Computed values

AgAl5S8 [No. 216]; r2SCAN; atomic volume: 18.5 Å³/atom
FeCoAl2 [P4/mmm]; r2SCAN; atomic volume: 11.9 Å³/atom
CsCuZrSe3 [No. 63]; r2SCAN; atomic volume: 27.1 Å³/atom; vs lab value: volume = 26.32 Å³/atom (153 K, diffraction)
B4 MgS; r2SCAN; atomic volume: 22.8 Å³/atom; vs lab value: MgS (Fm-3m): volume = 17.61 Å³/atom (diffraction)
Li9Al4 [C2/m]; r2SCAN+rVV10; atomic volume: 16.7 Å³/atom; vs lab value: volume = 17.16 Å³/atom (298 K, diffraction)
RbH [No. 63]; HSE06; atomic volume: 25.7 Å³/atom; vs lab value: RbH (Fm-3m): volume = 27.50 Å³/atom (diffraction)
Ni4P [No. 114]; r2SCAN; atomic volume: 10.8 Å³/atom
TiNi2Be [No. 225]; PBE; atomic volume: 11.4 Å³/atom
Ag2Te3Se [P-3m1]; PBEsol; atomic volume: 24.4 Å³/atom
Y3Pt [Pnma]; r2SCAN; atomic volume: 28.0 Å³/atom
BaPt2Ge2 [No. 139]; r2SCAN; atomic volume: 22.6 Å³/atom
TiO [No. 221]; r2SCAN; atomic volume: 11.1 Å³/atom; vs lab value: TiO (Fm-3m): volume = 9.11 Å³/atom (diffraction)
LiTl3Bi [No. 107]; r2SCAN+rVV10; atomic volume: 26.8 Å³/atom
RhCuBe2 [No. 123]; r2SCAN; atomic volume: 10.1 Å³/atom
ordered In0.5Ga0.5F2 [No. 63]; r2SCAN; atomic volume: 15.8 Å³/atom
CsNa2Cu3As2 [R-3m]; r2SCAN+rVV10; atomic volume: 23.4 Å³/atom
LuThRh6 [No. 225]; PBEsol; atomic volume: 16.1 Å³/atom
PdTa2Se6 [No. 12]; PBEsol; atomic volume: 21.9 Å³/atom
LiCo2O4 [No. 10]; r2SCAN; atomic volume: 9.2 Å³/atom
CsTiTcAs2 [I-4m2]; r2SCAN; atomic volume: 25.0 Å³/atom
Tc2MnSi [No. 225]; r2SCAN; atomic volume: 12.9 Å³/atom
RbHgScTe3 [No. 63]; r2SCAN; atomic volume: 34.3 Å³/atom
SrCuSF [No. 67]; r2SCAN; atomic volume: 18.2 Å³/atom; vs lab value: SrCuSF (P4/nmm): volume = 16.94 Å³/atom (diffraction)
ZnSb2O6 [No. 162]; HSE06; atomic volume: 11.7 Å³/atom; vs lab value: ZnSb2O6 (P42/mnm): volume = 11.19 Å³/atom (diffraction)